First-principles data

Calculations on the (001) surface of rock-salt ScSe in Fm-3m (10.8 Å film) with PBEsol yield a surface energy γ of 0.4 J/m^2. Calculations on Fe₃Co in R3̄m with LDA yield an electronic DOS in a window of about ±0.4 eV centered on the Fermi energy of 1.134 states/eV per atom, a spin polarization near EF of -5.34 % and a maximum spin magnetic moment on a single atom of 2.173 Bohr magnetons. Calculations on C substituting for N (site 5 of 6) in ScAl5N6 in Cm (1 in 18) with PBEsol yield a calculated widest DOS gap near the Fermi level EF of 3.075 eV and a calculated HOMO-LUMO energy gap ΔEHL of 0.186 eV. With r2SCAN+D3(BJ)-ATM, we obtain for a neutral Ca vacancy in CaF2 in Fm-3m (24-atom cell, Ca-rich) a formation energy E_f of 15.4 eV. With r²SCAN, we obtain for P substituting for O in Na2MgC2O6 in R-3 (1 in 24) a net spin magnetic moment per cell of 1 Bohr magnetons and a maximum spin magnetic moment on a single atom of 0.189 Bohr magnetons. With MACE-MPA-0 (machine-learned potential), we obtain for Fe₂CoNi in P4/mmm (remark: without LO-TO splitting) a maximum zone-center phonon frequency (no LO-TO splitting) of 230 1/cm. Calculations on an As substitutional on Te in wurtzite CdTe in P6₃mc (1 in 18) with PET-MAD-S 1.6 (machine-learned potential) yield an energy of substitution of 1.2 eV. Calculations on a Fe substitutional on Mo in ordered W₀.₅Mo₀.₅SSe in P6̄m2 (1 in 4) with PBE+D3(BJ) yield a calculated HOMO-LUMO energy gap ΔEHL of 0.000 eV. With PBE, we obtain for ordered Sc₀.₈Al₀.₂N in C2/m a volume per atom of 11 Å^3/atom. With MACE-MPA-0 (machine-learned potential), we obtain for Ge₂BiSbTe₄Se in Cm a maximum zone-centre phonon frequency ω_max of the modelled cell of 158.4 1/cm. Calculations on a (0001)-oriented ordered Si₀.₅Ge₀.₅ surface in R3̄m (19.4 Å film, hydrogen-capped) with r²SCAN yield an EA of 3.7 eV. In the lab, ReSi (P213) shows a volume of 13.61 Å³/atom (diffraction). With PET-OMAD-S (machine-learned potential), we obtain for ReSi in P213 a volume per atom of 13 Å^3/atom.